Computed values

hafnium copper antimonide (Hf6CuSb2) (P-62m)
functional: r2SCAN
ε_2^inter(0.5 eV): 26
ε_2^inter(0.75 eV): 29
ε_2^inter(1 eV): 26
ε_2^inter(1.25 eV): 27
ε_2^inter(1.5 eV): 24
ε_2^inter(2 eV): 18

Y6AsP2S3 (C2/m)
functional: r2SCAN
elastic shear modulus: 61.2 GPa
E-modulus: 150 GPa
Poisson ratio: 0.23
mass density: 4.74 g/cm3
bulk modulus B: 91.0 GPa
universal anisotropy: 0.63

C13H14Cl2CoN2 (Imm2)
functional: r2SCAN+rVV10
average volume per atom: 10 Å³ per atom
measured: volume 10.28 Å³/atom (293 K, diffraction)

Cs2ScPu3O12 (R-3m)
functional: r2SCAN
Pu–O nearest-neighbor distance: 1.90 Å
Sc–O nearest-neighbor distance: 2.09 Å
Cs–O nearest-neighbor distance: 3.35 Å